LDA gives a 2D slab of Ta2WS5Se (No. 8) (1 ML) an electronic density of states near the Fermi level (within about 0.2 eV) of 0.582 states/eV per atom.

PBEsol predicts that Hf4Mn2FeCo5 (No. 12) has an electronic density of states near the Fermi level (within about 0.4 eV) of 1.152 states/eV per atom, a spin polarization near the Fermi level of -0.81 %, a largest atomic spin magnetic moment of 1.770 Bohr magnetons and an alloy formation enthalpy from the R-3m parent compounds Hf2MnCo3 and Hf2MnFe3 of 6.367 meV/atom.

r²SCAN gives YSi (No. 63) an electronic density of states near the Fermi level (within about 0.4 eV) of 0.558 states/eV per atom, a polycrystalline shear modulus in the Voigt-Reuss-Hill approximation of 66.53 GPa, an E_VRH of 159.8 GPa, a Poisson's ratio (Hill) of 0.201, a longitudinal wave velocity of the polycrystalline aggregate of 6.321 km/s and a S-wave velocity of the polycrystalline material of 3.865 km/s.

HSE06 predicts that Nb substituting for S (site 1 of 2) in Bi2S3O12 (No. 15) (1 in every 6 substituted) (remark: doubtful: the run may have ended in a false, metastable or unconverged electronic or spin state) has a calculated maximum bandgap in the neighbourhood of the Fermi energy of 5.378 eV and a calculated energy gap between occupied and unoccupied states of 0.000 eV.

PBEsol predicts that a (001) slab of HoVO4 (No. 88) (t_film = 11.1 Å) has an ionization potential of 6.42 eV.

r2SCAN+D3(BJ)-ATM gives Sc6Te5BrS6 (Imm2) (middle pair) an electronic density of states near the Fermi level (within about 0.4 eV) of 0.321 states/eV per atom.

PET-MAD-S 1.6 (machine-learned potential) gives a (010) slab of PtPd5 (No. 12) (t_film = 16.5 Å) a surface energy γ of 1.81 J/m2.

LDA gives ScPoBr (No. 59) (remark: doubtful: it includes the strain energy of another functional's geometry) a formation energy of -1.48 eV per atom.

r²SCAN gives Mo substituting for Nb in Mg3Nb6O11 (P-3m1) (1 in 12) a net magnetic moment of the simulation cell (spin only) of 1 Bohr magnetons and a largest atomic spin magnetic moment of 0.587 Bohr magnetons.

vdW-DF3-opt1 predicts that a (010) slab of BaAsF (No. 12) (t_film = 6.7 Å) has an ionization potential of 2.81 eV.

GAM predicts that P substituting for Ti in TiO2-II (Pbcn) (1 in 16) has a calculated maximum bandgap in the neighbourhood of the Fermi energy of 2.348 eV and a calculated energy gap between occupied and unoccupied states of 0.000 eV. In the lab, TiO2 (Pbcn) shows an optical gap of 3.18 eV (nanostructure, roughly, taken as an indirect gap, at an unstated temperature, by EELS and diffuse reflectance, on a nanocrystalline powder).

r²SCAN gives Fe2O3 (No. 167) an electronic density of states near the Fermi level (within about 0.4 eV) of 0.197 states/eV per atom, a spin polarization near the Fermi level of -22.11 % and a largest atomic spin magnetic moment of 4.183 Bohr magnetons. In experiments on Fe2O3 (α, corundum, R-3c), the ordered moment is 5 μB (for Fe).

r²SCAN predicts that a (110) slab of BNbO4 (No. 216) (t_film = 5.4 Å) has a surface energy γ of 2.13 J/m2.

Stillinger-Weber (force field) predicts that CdZn4S4Se (No. 119) (remark: without LO-TO splitting) has a highest-frequency Γ mode without LO–TO splitting of 458 cm^-1.

HSE06 gives a (001) slab of Mg5YAg6 (No. 10) (t_film = 7.1 Å) an electron work function of 3.85 eV.

HSEsol predicts that a (110) slab of Sb2OS2 (No. 36) (t_film = 7.4 Å) has a calculated minimum vertical band gap of 2.885 eV.

TASK gives the (101) surface of CoIn2 (I4/mcm) (4.2 Å film) an ionization potential of 3.92 eV.

PBEsol predicts that Pt substituting for Pd in La2FePdO6 (No. 148) (1 in every 4 substituted) (remark: not the ground state) has an electronic density of states near the Fermi level (within about 0.4 eV) of 0.308 states/eV per atom, a spin polarization near the Fermi level of -54.74 %, a net magnetic moment of the simulation cell (spin only) of 15.28 Bohr magnetons and a largest atomic spin magnetic moment of 3.184 Bohr magnetons.

PET-MAD-S 1.6 (machine-learned potential) gives a neutral vacant Ru site in NbRuGe (No. 187) (vs. pure elements, 36 atoms/cell) a formation energy E_f of 2.02 eV.

r²SCAN predicts that a 2D slab of Ti2VSn2S10 (No. 12) (2-layer-thick film) has a conduction band minimum below the vacuum level of 6.24 eV.

r²SCAN predicts that a (110) slab of Ge2C (No. 141) (t_film = 11.0 Å) has a surface energy γ of 1.32 J/m2.

r²SCAN predicts that Ti4AuZnC2 (No. 187) has a lattice parameter a of 3.053 Å and a lattice constant c of 13.64 Å.

AM05 gives a neutral vacant Sb site (next to 4 Ga) in InGa4AlSb6 (No. 3) (24-atom supercell) (remark: doubtful) a calculated maximum bandgap in the neighbourhood of the Fermi energy of 0.210 eV.

PET-MAD-S 1.6 (machine-learned potential) predicts that Sn substituting for Bi in La2AsBi (R-3m) (1 in 7) has an energy of substitution of 1.34 eV.

HISS predicts that the (010) surface of Pb2Sn2SeTe3 (C2/m) (8.9 Å film) has a conduction band minimum below the vacuum level of 3.73 eV.

r²SCAN gives a (010) slab of Hf6VZn5 (No. 65) (t_film = 13.9 Å) an electronic density of states near the Fermi level (within about 0.2 eV) of 0.546 states/eV per atom, a spin polarization near the Fermi level of 14.86 % and a largest atomic spin magnetic moment of 1.634 Bohr magnetons.

HSE06 gives Bi substituting for Sn (site 1 of 2) in MgGeSn2O6 (No. 146) (1 in every 8 substituted) (remark: doubtful: it includes the strain energy of another functional's geometry) an energy of substitution of 1.73 eV.

r²SCAN predicts that BaSrAu2P2 (No. 119) has a lattice parameter a of 4.407 Å, a lattice constant c of 15.14 Å, a crystallographic density Dx of 7.688 g/cm^3, a mean distance to the closest neighbouring atom of 2.722 Å and a mean interatomic distance between phosphorus and its 3 nearest neighbouring atoms of 2.456 Å.

r2SCAN+D3(BJ) predicts that a sheet of LiH2N (C2/c) (2 layers) has a calculated minimum vertical band gap of 3.335 eV.

PET-MAD-S 1.6 (machine-learned potential) gives InGa4AlP4Sb2 (Cm) a volume per atom of 23.9 Å³ per atom.

PBEsol gives ScNi4Au (No. 216) a Poisson's ratio (Hill) of 0.292, a longitudinal wave velocity of the polycrystalline aggregate of 5.442 km/s, a S-wave velocity of the polycrystalline material of 2.951 km/s and a Debye temperature ΘD from the average sound velocity of 420.5 K.

PBEsol gives a neutral O vacancy (site 5 of 7) in Mg2Zn5O7 (Cm) (28-atom cell) a calculated maximum bandgap in the neighbourhood of the Fermi energy of 1.842 eV and a calculated energy gap between occupied and unoccupied states of 1.842 eV.